First-principles data

Within r²SCAN, chalcopyrite silver gallium telluride is found to have a lattice parameter a of 6.365 Å and a c-axis lattice parameter of 12.123 Å. In the lab, it shows a = 6.29, c = 11.95 Å (experiment).
HgCr2Se4 (space group Fd-3m) was studied in PBE+D3 (remark: D3 may have made this false), where its longitudinal wave velocity v_l equals 3.96 km s⁻¹, its transverse sound velocity equals 1.86 km s⁻¹ and its θ_Debye equals 220 K. In experiments on it, the Debye temperature is 540 K (spinel, high temperature range).
stannite copper cobalt tin sulfide was studied in r2SCAN0 (remark: in its own antiferromagnetic order), where its net spin moment equals 0.00 Bohr magnetons per atom.
Within HSE06+D3, rock-salt AgF (space group Fm-3m) is found to have an enthalpy of formation of -0.97 eV per atom. Experiment gives it a formation enthalpy of -48.5 kcal/mol (NaCl type, 298 K).
Within BLYP, L12 PdCu3 (space group Pm-3m, No. 221) is found to have an enthalpy of formation of -0.11 eV per atom.
Pd2ZrSn (space group Fm-3m) was studied in r²SCAN, where its V/N equals 17.9 Å³/atom.
YAG (YAG) was studied in B3LYP, where its highest vibrational frequency at Γ including longitudinal-transverse optical splitting equals 857 cm⁻¹.
uranium diarsenide (space group P4/nmm, No. 129) was studied in BLYP (remark: in its own antiferromagnetic order), where its net spin moment equals 0.00 Bohr magnetons per atom.